According to hybrid DFT (HSE06), magnesium metasilicate [#161] (under 6 GPa pressure) has a calculated bandgap energy of 7.91 eV. Measurements on MgSiO3 (enstatite, Pbca) at ambient pressure find a band gap of 8.8 eV (300 K, normal-incidence specular reflectance).

At the HSE06+D3(BJ) level, gallium oxide chloride [#59] shows a calculated bandgap energy of 5.44 eV.

According to hybrid DFT (HSE06), calcia (strained +1.5% in shear between [110] and [001]) has a calculated bandgap energy of 5.23 eV. Measurements on unstrained CaO (Fm-3m) find a band gap of 6.9 eV (direct, optical).

At the DFT (LDA) level, PbB2O3F2 [#157] shows a calculated bandgap energy of 5.34 eV.

At the WC level, rutile tin(IV) oxide [#136] ((110) biaxial strain, ε = +3.6%) shows a calculated bandgap energy of 0.30 eV. When unstrained SnO2 (P42/mnm) is measured, the band gap is 3.59 eV.

According to DD-RSH-CAM, RbKAgP [#11] has a calculated bandgap energy of 2.29 eV.

At the DFT (r2SCAN) level, Pb3Si [Pmma] shows a calculated bandgap energy of 0.00 eV.

At the hybrid DFT (HSE06) level, ScGeS [P4/nmm] shows a calculated bandgap energy of 0.00 eV.

According to GW (G₀W₀@PBE), CoMn [#221] has a calculated bandgap energy of 0.00 eV.

At the rMGGAC level, Ba4PtP [#10] ((010) biaxial strain, ε = +0.5%) shows a calculated bandgap energy of 0.00 eV.

According to DFT (LDA), AlCuZn2 [P63/mmc] has a calculated bandgap energy of 0.00 eV.

According to DD-RSH-CAM, Cs2AuScH6 [Cm] has a calculated bandgap energy of 4.73 eV.

According to DFT (PBEsol), CaMg2BiAs [#156] has a calculated bandgap energy of 0.56 eV.

At the hybrid DFT (HSE06) level, aluminum orthoarsenate [#109] shows a calculated bandgap energy of 2.84 eV.

According to HSE06+D3, CaN2Cl2 [#12] ((001) biaxial strain, ε = +2.4%) has a calculated bandgap energy of 7.11 eV.

At the hybrid DFT (HSE06) level, InPtPd2 [#123] shows a calculated bandgap energy of 0.00 eV.